We ran GGA-PBEsol on monoclinic Sc8C2N2Se3S (space group C2/m) (-1.5% biaxial strain in the (001) plane) and found that its volume is 15 Å³/atom.

When Ga2Al4N3P3 (space group P3m1) is calculated with HSE, the volume is 15 Å³/atom.

We ran r²SCAN on hexagonal scandium aluminate (ScAlO3) (space group P6_3/mmc) and found that its volume is 11 Å³/atom. Measurements on ScAlO3 (Pnma) find a volume of 9.30 Å³/atom (293 K, diffraction).

When monoclinic FeSbSe (space group P2_1/c) (-2.4% biaxial strain in the (001) plane) is calculated with PET-OMat-S (machine-learned potential), the volume is 18 Å³/atom.

We ran r²SCAN on MgSn3N (space group Pm-3m) and found that its volume is 22 Å³/atom.

When Cr3Ni (space group Pm-3n) is calculated with AM05, the volume is 11 Å³/atom.

We ran MEAM (force field) on rhombohedral Pt3Cu2 (space group R-3m) (at 10 GPa) and found that its volume is 13 Å³/atom.

When Fe2Ir5Si (space group Pbam) is calculated with HSE (remark: not the ground state), the volume is 14 Å³/atom.

We ran GFN1-xTB (tight binding) on monoclinic WSSe (space group Cm) (remark: doubtful: it relaxed to a cell whose proportions differ from the given one's by over 8%) and found that its volume is 18 Å³/atom.

When tetragonal NaLi2AgI4 (space group I-4) is calculated with GGA-PBEsol, the volume is 35 Å³/atom.

When NaCuHgSnTe4 (space group I-4) is calculated with SevenNet-0 (machine-learned potential), the volume is 35 Å³/atom.

When cubic InAlS3 (space group Pm-3m) is calculated with MS-PBEl, the volume is 20 Å³/atom.

When tetragonal Ag12NiIn3 (space group P4/mmm) (+1.2% uniaxial strain along [001]) is calculated with r²SCAN, the volume is 18 Å³/atom.

When delafossite PdCoO2 (space group R-3m) is calculated with r²SCAN, the volume is 10 Å³/atom.

When trigonal In2Al4N5Sb (space group P3m1) is calculated with r²SCAN, the volume is 14 Å³/atom.

We ran SevenNet-0 (machine-learned potential) on hexagonal CuCNO (space group P6_3mc) and found that its volume is 13 Å³/atom.

We ran r²SCAN on tetragonal ZrPd (space group P4/nmm) and found that its volume is 19 Å³/atom.

We ran rVV10 on triclinic C22H24S4 (space group P-1) (remark: doubtful: the cell isn't fully relaxed) and found that its volume is 10 Å³/atom. Experiment gives it a volume of 10.50 Å³/atom (293 K, diffraction).

When orthorhombic CoSn4 (space group Ccce) is calculated with r²SCAN, the volume is 22 Å³/atom.

We ran GFN1-xTB (tight binding) on Al3GaPAs3 (space group Cm) and found that its volume is 22 Å³/atom.

We ran GGA-PBEsol on trigonal NbTaSi3C5 (space group P3m1) and found that its volume is 12 Å³/atom.

We ran DFT-LDA on tetragonal K3SeO4F (space group I4/mcm) and found that its volume is 16 Å³/atom.

When monoclinic CsLiCdSe2 (space group P2/c) is calculated with r²SCAN, the volume is 29 Å³/atom.

We ran BEEF-vdW on orthorhombic PuPd (space group Pnma) and found that its volume is 24 Å³/atom. In experiments on it, the volume is 22.66 Å³/atom (diffraction).

When orthorhombic ZrSnO4 (space group Pmmm) is calculated with rigid-ion Morse (force field), the volume is 12 Å³/atom.

We ran LAK on AlB2-type chromium diboride (space group P6/mmm) and found that its volume is 8 Å³/atom. Measurements on CrB2 (P6/mmm) find a volume of 7.82 Å³/atom (diffraction).

When orthorhombic LaTaN2O (space group Fmmm) (-1.5% biaxial strain in the (001) plane) is calculated with PET-MAD-S 1.6+D3(BJ) (machine-learned potential), the volume is 13 Å³/atom.

We ran r²SCAN on half-Heusler YNiBi (-2% biaxial strain in the (001) plane) and found that its volume is 22 Å³/atom.

When rhombohedral cesium lead bromide (CsPbBr3) (space group R-3c) is calculated with GGA-PBEsol, the volume is 39 Å³/atom. In experiments on CsPbBr3 (Pnma), the volume is 39.83 Å³/atom (diffraction).

We ran GGA-PBEsol on rhombohedral silver indium sulfide (AgInS2) (space group R-3m) (at 8 GPa) and found that its volume is 18 Å³/atom. Experiment gives AgInS2 (R-3m) at ambient pressure a volume of 19.76 Å³/atom (diffraction).

We ran TM on cubic LiVPtZn (space group F-43m) and found that its volume is 13 Å³/atom.

We ran GGA-PBEsol on tetragonal CaPtGa6 (space group P4/mmm) and found that its volume is 19 Å³/atom.